{"formula": "B2 TiOs(110) surface", "sg": "Pm-3m", "case": "10.8 Å thick layer", "xc": "DFT (PBEsol)", "average DOS within approximately ±0.2 eV of the Fermi level [states/eV per atom]": 0.626}
{"formula": "triclinic Zr8CN7", "sg": "P-1", "case": "neutral V_Zr center (site 4 of 4), 32-atom supercell, elemental reference states", "xc": "PET-MAD-S 1.6 (machine-learned potential)", "E_f [eV]": 3.09}
{"formula": "monoclinic SiP", "sg": "C2/m", "case": "two-dimensional crystal, 3-layer slab", "xc": "HSE06@PBE", "E_vac − E_VBM [eV]": 5.51}
{"formula": "diamond-cubic Ge", "sg": "Fd-3m", "xc": "r2SCAN meta-GGA", "average volume per atom [A^3/atom]": 22.9, "measured": "volume 22.64 Å³/atom (298 K, diffraction)"}
{"formula": "rhombohedral yttrium scandium indium nitride YSc2In2N5", "sg": "R3m", "case": "neutral V_N center (next to 3 In and 3 Sc), periodic cell with 30 atoms", "xc": "DFT (PBE)", "theoretical largest Eg near the Fermi energy [eV]": 0.333, "theoretical E_gap (HOMO-LUMO) [eV]": 0.000}
{"formula": "monoclinic W2S3Se", "sg": "Cm", "case": "two-dimensional crystal, number of layers: 1", "xc": "PBE+D3(BJ)", "remark": "doubtful", "E_vac − E_VBM [eV]": 5.68}
{"formula": "CdMnO2", "sg": "C2/m", "case": "neutral Cd vacancy, 32-atom cell", "xc": "DFT (PBE)", "remark": "doubtful: the moment doesn't fit the electron count, so bands are partly filled on this k-mesh", "M_tot per cell [μB]": 2.479, "maximum local spin moment [μB]": 4.389}
{"formula": "orthorhombic tantalum oxide Ta2O5(010) surface", "sg": "Cmmm", "case": "19.5 Å thick layer", "xc": "MACE-MPA-0 (machine-learned potential)", "specific surface energy [J/m2]": 0.69}
{"formula": "rhombohedral Sb", "sg": "R-3m", "case": "Ga substituting for Sb, 1 in 32", "xc": "DFT (PBE)", "remark": "doubtful", "average DOS within approximately ±0.4 eV of the Fermi level [states/eV per atom]": 0.245}
{"formula": "indium arsenide InAs", "case": "neutral V_As center, periodic cell with 32 atoms", "xc": "HSE06 hybrid DFT", "theoretical largest Eg near the Fermi energy [eV]": 0.825, "theoretical E_gap (HOMO-LUMO) [eV]": 0.000, "M_tot per cell [μB]": 1, "maximum local spin moment [μB]": 0.024, "measured": "undoped InAs (sphalerite, F-43m): band gap 0.36 eV (at Γ)"}
{"formula": "hexagonal SnSiGe2(10-10) surface", "sg": "P6_3mc", "case": "10.7 Å thick hydrogen-passivated film", "xc": "DFT (PBEsol)", "theoretical smallest direct gap [eV]": 0.393}
{"formula": "rhombohedral GeSb2S2Te2", "sg": "R3m", "xc": "DFT-LDA", "heat of formation [eV atom⁻¹]": -0.20}
{"formula": "rhombohedral cadmium chloride CdCl2", "sg": "R-3m", "case": "two-dimensional crystal, 3-layer slab", "xc": "PBE0@PBE", "electron affinity [eV]": 3.61}
{"formula": "rhombohedral titanium vanadium carbide TiVC2", "sg": "R-3m", "xc": "DFT-LDA", "average DOS within approximately ±0.4 eV of the Fermi level [states/eV per atom]": 0.397}
{"formula": "trigonal scandium iron germanide ScFeGe", "sg": "P31m", "case": "Ru_Fe center, substituted fraction x = 1/9", "xc": "PET-OMat-S (machine-learned potential)", "ΔE_sub [eV]": -0.45}
{"formula": "tetragonal hafnium zirconium oxide HfZrO4(110) surface", "sg": "I4_1/a", "case": "7.1 Å thick layer", "xc": "HSE06@PBE", "theoretical band gap Eg [eV]": 5.59}
{"formula": "Sr2MgWO6", "sg": "I4/m", "case": "neutral Sr-on-Mg antisite, 40-atom cell, from the pure elements", "xc": "LAK", "remark": "doubtful: it includes the strain energy of another functional's geometry", "E_f [eV]": 4.28}
{"formula": "orthorhombic TaWGe2Si2(010) surface", "sg": "Amm2", "case": "9.3 Å thick layer", "xc": "r2SCAN meta-GGA", "work function Φ [eV]": 4.26}
{"formula": "AuCu3-type LaSn3", "case": "As_Sn center, substituted fraction x = 1/24", "xc": "DFT (PBEsol)", "ΔE_sub [eV]": 0.01}
{"formula": "cubic potassium magnesium zinc fluoride K2MgZnF6", "sg": "Fm-3m", "case": "neutral V_K center, 30-atom supercell, elemental reference states", "xc": "MACE-MPA-0 (machine-learned potential)", "E_f [eV]": 5.04}
{"formula": "C54 TiSi2", "sg": "Fddd", "xc": "DFT (PBEsol)", "a [Å]": 4.757, "unit-cell parameter b [Å]": 8.176, "cell parameter along the c axis [Å]": 8.505, "density ρ [g/cm^3]": 4.178, "⟨dNN⟩ [Å]": 2.523, "shortest interatomic distance [Å]": 2.516, "measured": "a = 4.8, b = 8.27, c = 8.55 Å (quoted from Rosenkranz and Frommeyer, on the paper's own axes), density 4.12 g/cm³ (C54, calculated from lattice constants, X-ray)"}
{"formula": "rhombohedral InAlPAs(11-20) surface", "sg": "R3m", "case": "8.2 Å thick layer", "xc": "DFT (PBE)", "⟨dNN⟩ [Å]": 2.451, "film thickness (nucleus to nucleus) [Å]": 7.171, "shortest interatomic distance [Å]": 2.365}
{"formula": "SrCu2O3", "sg": "Pmmn", "xc": "PBE+D3", "average DOS within approximately ±0.4 eV of the Fermi level [states/eV per atom]": 0.307}
{"formula": "aluminum nitride AlN", "case": "(11-20)-oriented surface, 6.3 Å thick layer", "xc": "DFT (PBE)", "electron affinity [eV]": 3.07, "measured": "AlN (wurtzite, P63mc): electron affinity 1.9 eV (298 K)"}